Simulation summary

In experiments on BiOF (P4/nmm), the volume is 14.57 Å³/atom (diffraction). According to PBEsol+D3(BJ), BiOF (bismuth oxyfluoride) (P3m1, #156) has a volume of 16.0 Å³ per atom.
According to DFT (PBEsol), Cu4Ge (P4/nbm, #125) has a volume of 13.2 Å³ per atom.
At the DFT (PBEsol) level, RbLiGeF6 (P312) (+2% biaxial strain in the (11-20) plane) shows a volume of 15.8 Å³ per atom.
According to PET-MAD-S 1.6 (machine-learned potential), SbNO (I212121) (-3% uniaxial strain along [001]) has a volume of 20.3 Å³ per atom.
According to DFT (PBEsol), Hg2ZnS3 (P-3m1) has a volume of 18.8 Å³ per atom.
At the rev-vdW-DF2 level, ordered GaTe0.5Se0.5 (P-3m1, #164) (at 8 GPa) shows a volume of 23.5 Å³ per atom.
According to hybrid DFT (HSE06), Cd3HgTe4 (Amm2) has a volume of 35.3 Å³ per atom.
At the HSE03 level, Cd2InVAs4 (I-4) shows a volume of 26.4 Å³ per atom.
At the DFT (r2SCAN) level, Nb2PtPd3 (Pmm2, #25) shows a volume of 15.7 Å³ per atom.
Experimentally, K2SnCl6 (Fm-3m) has a volume of 27.45 Å³/atom (diffraction). At the DFT (PBEsol) level, cubic K2SnCl6 (Fm-3m) shows a volume of 27.1 Å³ per atom.
At the DFT (r2SCAN) level, Ga5AlP2Sb4 (C2) shows a volume of 25.7 Å³ per atom.
At the r²SCAN+D3(BJ) level, Xe (xenon) (Im-3m, #229) (at 4.5 GPa) shows a volume of 41.7 Å³ per atom.
According to DFT (PBEsol), MnAu6Zn (C2/m, #12) has a volume of 16.2 Å³ per atom.
According to DFT (PBEsol), La4CuAg5 (Amm2) has a volume of 24.4 Å³ per atom.
At the DFT (r2SCAN) level, Hf5MoCu2 (I4/mmm, #139) shows a volume of 18.5 Å³ per atom.
According to r²SCAN+D3(BJ)-ATM, ScTa2Al4 (I4/mmm, #139) has a volume of 17.5 Å³ per atom.
According to GFN1-xTB (tight binding), Pb3HgSe4 (P4/mmm, #123) has a volume of 25.4 Å³ per atom.
At the DFT (PBEsol) level, Hf2Ag2ZnF14 (C2/m, #12) (at 5 GPa) shows a volume of 12.9 Å³ per atom.
At the DFT (r2SCAN) level, Co2PdSi2 (P4/mbm, #127) (+1.2% biaxial strain in the (100) plane) shows a volume of 11.7 Å³ per atom.
According to DFT (PBEsol), MnFe3PdNi3 (Imm2, #44) has a volume of 11.6 Å³ per atom.
According to r²SCAN+D3(BJ), Y3Pd2In3 (P-62m, #189) (-2.4% biaxial strain in the (0001) plane) has a volume of 22.6 Å³ per atom.
According to TM, InAl5As4P2 (P3m1, #156) (at 6 GPa) has a volume of 21.2 Å³ per atom.
When unstrained Mn3WO6 (R-3) is measured, the volume is 11.96 Å³/atom (diffraction). At the DFT (r2SCAN) level, Mn3WO6 (R-3, #148) (-0.5% uniaxial strain along [11-20]) (remark: not the ground state) shows a volume of 11.8 Å³ per atom.
At the PET-OMat-S (machine-learned potential) level, HfTi2C2 (P3m1, #156) shows a volume of 13.4 Å³ per atom.
At the optB88-vdW level, SnTa2Te5Se (Cm) shows a volume of 30.1 Å³ per atom.
According to DFT (r2SCAN), CoNiAgCu (Pmm2, #25) (-0.5% uniaxial strain along [001]) has a volume of 12.7 Å³ per atom.
At the DFT (PBEsol) level, Ti2RhNiAg2Al2 (P4mm, #99) shows a volume of 14.9 Å³ per atom.
At the HISS level, Ca3Zn3Cd (Imm2, #44) shows a volume of 26.5 Å³ per atom.
At the DFT (PBEsol) level, CoPtPb8 (C222, #21) shows a volume of 25.8 Å³ per atom.
According to MACE-MPA-0 (machine-learned potential), Cu6TaVTe8 (P-4m2) has a volume of 27.0 Å³ per atom.
According to DFT (r2SCAN), SrAg2SnS3Se (P1, #1) (-0.75% uniaxial strain along [010]) has a volume of 24.8 Å³ per atom.
At the DFT (r2SCAN) level, Ti2Nb2CN (P3m1) shows a volume of 13.3 Å³ per atom.